DFT results

[MACE-MPA-0 (machine-learned potential)] AcCl4K [Imma]: shear modulus (Hill average) = 10.65 GPa, Young's modulus (Hill average) = 27.54 GPa, highest zone-centre vibration of the computed cell = 243.1 cm⁻¹, energy relative to the P4/mmm order = 14.62 meV/atom, Poisson's ratio (Hill average) = 0.292, longitudinal speed of sound in a polycrystal = 3.224 km/s
[MACE-MPA-0 (machine-learned potential)] As3Co4Eu [P4/mmm]: shear modulus (Hill average) = 42.44 GPa, Young's modulus (Hill average) = 111.2 GPa, elastic constant C11 = 177.5 GPa, elastic constant C12 = 70.65 GPa, elastic constant C13 = 73.19 GPa, elastic constant C33 = 112.9 GPa
[DFT (PBEsol)] MgIn2Se4 [I-4]: shear modulus (Hill average) = 14.97 GPa, Young's modulus (Hill average) = 38.23 GPa, elastic constant C11 = 37.89 GPa, elastic constant C12 = 21.85 GPa, elastic constant C13 = 23.85 GPa
[PET-OMat-S (machine-learned potential)] Ga2AlN2P [P3m1]: shear modulus (Hill average) = 69.20 GPa, Young's modulus (Hill average) = 174.7 GPa, elastic constant C11 = 212.9 GPa, elastic constant C12 = 71.61 GPa, elastic constant C13 = 64.80 GPa, elastic constant C33 = 281.7 GPa
[DFT-LDA] Pb3SSe2 [P-3m1]: shear modulus (Hill average) = 35.43 GPa, Young's modulus (Hill average) = 88.82 GPa, elastic constant C11 = 105.3 GPa, elastic constant C12 = 29.57 GPa, elastic constant C13 = 45.72 GPa
[SevenNet-l3i5 (machine-learned potential)] KNp2S6 [Immm]: shear modulus (Hill average) = 14.64 GPa, Young's modulus (Hill average) = 35.45 GPa, Poisson's ratio (Hill average) = 0.210, longitudinal speed of sound in a polycrystal = 2.710 km/s, transverse speed of sound in a polycrystal = 1.641 km/s, elastic Debye temperature = 187.4 K
[MACE-MPA-0 (machine-learned potential)] Cd5Ni2Zr [I4/mmm]: shear modulus (Hill average) = 26.69 GPa, Young's modulus (Hill average) = 72.01 GPa, elastic constant C11 = 136.9 GPa, elastic constant C12 = 26.38 GPa, elastic constant C13 = 74.26 GPa, elastic constant C33 = 92.89 GPa
[PET-OMat-S (machine-learned potential)] Ge4Nb3VY2 [C222]: shear modulus (Hill average) = 45.60 GPa, Young's modulus (Hill average) = 121.5 GPa, Poisson's ratio (Hill average) = 0.332, longitudinal speed of sound in a polycrystal = 5.130 km/s, transverse speed of sound in a polycrystal = 2.572 km/s, elastic Debye temperature = 320.6 K
[EAM (force field)] TiAl7 [Fm-3m]: shear modulus (Hill average) = 44.30 GPa, Young's modulus (Hill average) = 116.1 GPa, elastic constant C11 = 145.6 GPa, elastic constant C12 = 80.77 GPa, elastic constant C44 = 54.59 GPa, Poisson's ratio (Hill average) = 0.311
[MACE-MPA-0 (machine-learned potential)] Mn3Pd [P-4m2] (remark: doubtful): shear modulus (Hill average) = 57.85 GPa, Young's modulus (Hill average) = 145.4 GPa, highest zone-centre vibration of the computed cell = 208.0 cm⁻¹, Poisson's ratio (Hill average) = 0.257, longitudinal speed of sound in a polycrystal = 4.631 km/s, transverse speed of sound in a polycrystal = 2.650 km/s
[SevenNet-0 (machine-learned potential)] anatase-type tin(IV) oxide: shear modulus (Hill average) = 39.80 GPa, Young's modulus (Hill average) = 108.7 GPa, energy relative to the Pbca structure = 14.55 meV/atom, Poisson's ratio (Hill average) = 0.366, longitudinal speed of sound in a polycrystal = 5.669 km/s, transverse speed of sound in a polycrystal = 2.607 km/s; vs measured: SnO2 (P42/mnm): Young's modulus 263 GPa (298 K), transverse speed of sound 3.75 km/s (polycrystal, ultrasonic); SnO2 (cassiterite (rutile structure), P42/mnm): shear modulus 101.8 GPa (298 K, isotropic average); SnO2 (rutile, P42/mnm): Poisson's ratio 0.294 (298 K, Hill average from single-crystal constants, ultrasonic pulse), longitudinal speed of sound 7.062 km/s (298 K, Hill average from single-crystal constants, ultrasonic pulse)
[MACE-MPA-0 (machine-learned potential)] BrClCuO2Pb2 [I4mm]: shear modulus (Hill average) = 14.84 GPa, Young's modulus (Hill average) = 37.46 GPa, elastic constant C11 = 97.53 GPa, elastic constant C12 = 48.21 GPa, elastic constant C13 = 11.68 GPa, elastic constant C33 = 13.52 GPa
[SevenNet-0 (machine-learned potential)] Co4NiPt [Pmm2]: shear modulus (Hill average) = 68.44 GPa, Young's modulus (Hill average) = 187.9 GPa, Poisson's ratio (Hill average) = 0.372, longitudinal speed of sound in a polycrystal = 5.395 km/s, transverse speed of sound in a polycrystal = 2.432 km/s, elastic Debye temperature = 359.6 K
[PET-MAD-S 1.6 (machine-learned potential)] BaCa2Si4SrZn4 [C2/m]: shear modulus (Hill average) = 41.28 GPa, Young's modulus (Hill average) = 98.30 GPa, Poisson's ratio (Hill average) = 0.191, longitudinal speed of sound in a polycrystal = 5.159 km/s, transverse speed of sound in a polycrystal = 3.189 km/s, elastic Debye temperature = 367.4 K
[DFT (PBEsol)] Hg3Se2Te2Zn [R3m]: shear modulus (Hill average) = 15.80 GPa, Young's modulus (Hill average) = 42.72 GPa, elastic constant C11 = 73.08 GPa, elastic constant C12 = 36.89 GPa, elastic constant C13 = 33.15 GPa, elastic constant C33 = 80.47 GPa
[DFT (r2SCAN)] C4GeSi4Sn [I-4]: shear modulus (Hill average) = 133.8 GPa, Young's modulus (Hill average) = 316.3 GPa, elastic constant C11 = 312.9 GPa, elastic constant C12 = 76.24 GPa, elastic constant C13 = 104.2 GPa